Simulation summary

Pd3Si (Pnma) by MS2 => volume 14.2 A^3/atom
orthorhombic lithium iron(II) phosphate (Pnma, #62) by r2SCAN meta-GGA => calculated band gap 1.38 eV
β-NaFeO2-type lithium gallium disulfide by HSEsol => unit-cell parameter a 6.498 Å, cell parameter along the b axis 7.830 Å, cell length c 6.176 Å [lab value: a = 6.519, b = 7.872, c = 6.238 Å (diffraction, on the paper's own axes)]
EuZnGeS4 (Fddd) by r2SCAN+rVV10 => formation enthalpy -1.13 eV/atom
stephanite (Ag₅SbS₄) by HSE06, corrected for spin-orbit coupling => calculated direct band gap 1.58 eV [lab value: band gap 1.6 eV (stephanite)]
B2 PdAl (Pm-3m) by optB88-vdW => volume 14.5 A^3/atom
scheelite-type calcium molybdenum oxide (I4₁/a, #88) by r2SCAN+rVV10 => volume 12.8 A^3/atom [lab value: volume 12.98 Å³/atom (diffraction)]
rhombohedral boron subphosphide (R-3m, #166) by r2SCAN+D4 => formation enthalpy -0.33 eV/atom [lab value: formation enthalpy -129.7 kJ/mol (298 K, from white phosphorus; uncertainty up to 25 kcal/mol; assumed Debye temperature used, vapour equilibrium)]
monoclinic barium pentatitanate (P2₁/c, #14) by PBE+D3 (remark: of the electrons alone, at long wavelengths) => refractive index 2.43, birefringence Δn 0.0750
orthorhombic La1 Ni1 (Cmcm, #63) by r2SCANh => volume 22.8 A^3/atom
alpha-silver gallate (R-3m, #166) by revTPSS => elastic stiffness coefficient c33 426 GPa, elastic stiffness coefficient c44 8.4 GPa, elastic stiffness coefficient c66 77.9 GPa
niobium iron antimonide half-Heusler by PBE+D3 => unit-cell parameter a 5.896 Å [lab value: a = 5.95 Å (half-Heusler)]